Calculations on orthorhombic NbGa in Cmcm (-0.5% biaxial strain in the (010) plane) with HSE06 (remark: without LO-TO splitting) yield a highest-frequency Γ mode without LO–TO splitting of 309 1/cm.
Calculations on K2NiF4-type Ba2ZrO4 with LDA yield a direction-averaged optical dielectric constant of 4.530, an isotropically averaged refractive index n(λ → ∞) of 2.128 and a birefringence n_∥ − n_⊥ relative to the optic axis of 0.029.
With HSE06, we obtain for tetragonal Rb2HgGeSe4 in I-42m a heat of formation of -0.79 eV atom⁻¹.
With HSE06, we obtain for cubic ScLiZnAl in F-43m a heat of formation of -0.30 eV atom⁻¹.
With PBEsol, we obtain for monoclinic Ca2HfZrSbP3 in Pm (at 2 GPa) a lowest zone-centre optic mode frequency (negative when imaginary) of 85.20 1/cm.
With r2SCAN, we obtain for rhombohedral Ba3NiO4 in R-3c (+1.2% uniaxial strain along [11-20]) (remark: without LO-TO splitting) a highest-frequency Γ mode without LO–TO splitting of 605 1/cm.
With PET-MAD-S 1.6 (machine-learned potential), we obtain for WC-type ZrTe a lowest zone-centre optic mode frequency (negative when imaginary) of 203.6 1/cm.
With PBEsol, we obtain for orthorhombic Cs2H2FCl3 in Fmm2 (-2.4% uniaxial strain along [100]) a cell volume per atom of 26.9 Å^3/atom.
With r2SCAN0, we obtain for antifluorite Mg2Si (+2% uniaxial strain along [111]) a calculated lowest direct band-gap energy E_dir of 3.292 eV. As measured, unstrained Mg2Si (Fm-3m) has a smallest direct gap of 2.17 eV (roughly, at 77 K, by reflectivity).
With AK13, we obtain for Al2CS in P-4m2 (at 1.5 GPa) a calculated energy gap of 1.19 eV.
With PBEsol, we obtain for tetragonal ZrCrAu8 in P4/m (on the lattice of ZrTiAu8) a magnetic moment of 0.34 μ_B/atom.
With PBEsol, we obtain for monoclinic Gd2O3 in C2/m a volumetric mass density of 8.518 g/cc, a mean NN distance of 2.258 Å, an a of 14.00 Å, a lattice parameter b of 3.541 Å, a cell length c of 8.689 Å and a cell angle beta (conventional cell) of 100.1 deg. When it is measured, the density is 8.298 g/cm³ (monoclinic) and a = 14.07, b = 3.57, c = 8.75 Å (monoclinic, powder XRD, on the paper's own axes).
Calculations on rhombohedral MgB2GeO6 in R-3 with PET-OMAD-S (machine-learned potential) yield a shear modulus (VRH average) of 102.1 GPa, a polycrystalline Young's modulus (Hill) of 251.9 GPa, a c11 of 385.8 GPa, a c12 of 112.6 GPa, a c13 of 63.00 GPa and a c33 of 227.8 GPa.
Calculations on Ni5Ag in P4/mmm (on the lattice of Ni5Cu) with r2SCAN yield a lowest zone-centre optic mode frequency (negative when imaginary) of 100.2 1/cm.
With PBEsol+SOC, we obtain for orthorhombic Ir2CrGaO8 in Immm (remark: doubtful: the run may have ended in a false, metastable or unconverged electronic or spin state) a density of states N(E) averaged over approximately E_F ± 0.4 eV of 0.601 states/eV per atom and a maximum spin magnetic moment on a single atom of 0.006 μB.
With PBEsol, we obtain for half-Heusler TiIrAs in F-43m (remark: doubtful) a static relative permittivity of 26.0.
With PBEsol, we obtain for tetragonal Rb2SCl4IBr in I4mm a heat of formation of -1.03 eV atom⁻¹.
Calculations on rhombohedral BaMg2As2O8 in R-3 (at 3 GPa) with DD-r2SCANH yield a calculated lowest direct band-gap energy E_dir of 7.653 eV.
With PET-OMat-S (machine-learned potential), we obtain for monoclinic PdAuZn in Cm a cell volume per atom of 15.8 Å^3/atom.
Calculations on triclinic KScIn2I5Cl in P1 with HSE06 yield a heat of formation of -1.27 eV atom⁻¹.
Calculations on Bi2Te3-type In2Te3 with optB88-vdW yield a cell volume per atom of 32.5 Å^3/atom. Experimentally, In2Te3 (F-43m) has a volume of 35.18 Å³/atom (diffraction).
Calculations on Hf2NbV5S12 in P1 (+1.2% biaxial strain in the (001) plane) with PBEsol (remark: without LO-TO splitting) yield a highest-frequency Γ mode without LO–TO splitting of 435 1/cm.
Calculations on orthorhombic HfTaW2C4 in Cmmm with PBEsol yield a density of states N(E) averaged over approximately E_F ± 0.2 eV of 0.352 states/eV per atom, a shear modulus (VRH average) of 215.5 GPa, a polycrystalline Young's modulus (Hill) of 534.0 GPa, a ν_VRH of 0.239, a polycrystalline P-wave velocity of 6.499 km s⁻¹ and a transverse sound velocity v_t of the polycrystalline aggregate of 3.805 km s⁻¹.
Calculations on cubic Pd3In in Pm-3m (-0.75% biaxial strain in the (111) plane) with PBEsol yield a cell volume per atom of 15.5 Å^3/atom.
With HSE06, we obtain for Al5Sn in Cmmm (on the lattice of Al5Ge) a density of states N(E) averaged over approximately E_F ± 0.2 eV of 0.339 states/eV per atom.
Calculations on trigonal InAl5As3P3 in P3m1 with HSE06 yield a cell volume per atom of 22.5 Å^3/atom.
With Stillinger-Weber (force field), we obtain for monoclinic Cd3HgZn2Te6 in Cm (+1% biaxial strain in the (100) plane) a lowest zone-centre optic mode frequency (negative when imaginary) of 44.00 1/cm.
Calculations on orthorhombic IrAlO4 in Cmmm with PBEsol yield a resistivity ρ at 300 K of 22.2 μΩ-cm.
Calculations on tetragonal MgScMn2Al in I-4m2 with PBEsol yield a volumetric mass density of 4.148 g/cc and an average nearest-neighbor distance around Sc (CN = 16) of 3.121 Å.
With HSE06, we obtain for orthorhombic tridymite (SiO2) in C2221 (-3% uniaxial strain along [001], other dimensions held) a calculated lowest direct band-gap energy E_dir of 7.470 eV. As measured, unstrained SiO2 (P42/mnm) has an optical gap of 8.75 eV (single crystal, 290 K, optical absorption threshold).
With HSE06, we obtain for tetragonal Ta2Se in P4/nmm a cell volume per atom of 19.5 Å^3/atom. Experiment gives it a volume of 18.67 Å³/atom (diffraction).
With PBEsol, we obtain for tetragonal RbLi2CuSe2 in I4mm an effective mass of electrons of 0.35 m_e.